First-principles data

SevenNet-0 (machine-learned potential) gives a (010)-oriented Ba<sub>2</sub>LaNbO<sub>6</sub> surface (#12) (9.2 Å thick layer) a surface energy γ of 0.97 J m⁻². PET-MAD-S 1.6 (machine-learned potential) predicts that MoGe2 (Pnma) has a V/N of 15.6 Å^3/atom. As measured, MoGe2 (Pnma) has a volume of 15.65 Å³/atom (diffraction). HSE06@PBE predicts that a (11-20)-oriented ordered Ga<sub>0.5</sub>Al<sub>0.5</sub>N surface (#156) (4.7 Å thick layer) has an electron affinity (EA) of 3.48 eV. LDA gives ordered Hg<sub>0.5</sub>Zn<sub>0.5</sub>Se<sub>0.5</sub>Te<sub>0.5</sub> (#156) a V/N of 27.9 Å^3/atom. TPSS predicts that AlSi<sub>3</sub>Ti<sub>4</sub> (#139) has a density of states within about 0.4 eV of the Fermi energy of 0.614 states/eV per atom. revTPSS predicts that La substituting for Sr in SrPt2 (Fd-3m) (1 in 8) has a density of states within about 0.4 eV of the Fermi energy of 0.585 states/eV per atom. GGA-PBEsol predicts that the (10-10) surface of TaN (P-62m) (16.5 Å film) has an average nearest-neighbor distance of 2.075 Å, a vertical distance between the film's topmost and bottommost nuclei of 14.61 Å and a minimum nearest-neighbour distance of 2.036 Å. rev-vdW-DF2 gives a (101)-oriented AsMgNa surface (#129) (11.2 Å thick layer) an electron affinity (EA) of 4.55 eV. vdW-DF predicts that a (110)-oriented MnNi<sub>4</sub> surface (#139) (3.4 Å thick layer) (remark: doubtful) has a workfunction of 4.56 eV. PBE+D3(BJ) predicts that S<sub>4</sub>SnV (#10) has a formation energy per atom of -0.64 eV per atom. HSE03 predicts that a (100)-oriented surface of O<sub>2</sub>Ti(B) (#12) (11.7 Å thick layer) has a calculated band gap of 4.10 eV. When TiO2 (TiO2 (B), C2/m) is measured, the band gap is 3.0 eV (n-type). r2SCAN+rVV10 predicts that a (110)-oriented C<sub>2</sub>CaGa<sub>2</sub> surface (#10) (7.7 Å thick layer) (remark: doubtful) has a density of states within about 0.2 eV of the Fermi energy of 0.241 states/eV per atom.